Calculated properties

formula, symmetry, system, measured, functional, remark, result
kagome-staircase nickel orthovanadate, -, -, "a = 5.932, b = 11.385, c = 8.239 Å (powder, 299 K, X-ray diffraction, on the paper's own axes)", revPBE+D3, D3 may have made this false, lattice parameter a 5.891 Å; unit-cell parameter b 11.424 Å; c-axis length 8.197 Å
BaNd₂ZnO₅, I4/mcm, -, volume = 14.72 Å³/atom (diffraction), r²SCAN+rVV10, -, average volume per atom 14.6 Å³ per atom
BaGa₄Se₇ (BGSe), Pc, on the r2SCAN+rVV10 structure, band gap = 2.73 eV, "r²SCAN+rVV10 with independent particles and HSE06's gap, where absorption reaches 1 per μm", -, theoretical optical bandgap 2.79 eV
fcc palladium hydride, -, -, -, DFT-PBE, -, formation enthalpy -0.06 eV per atom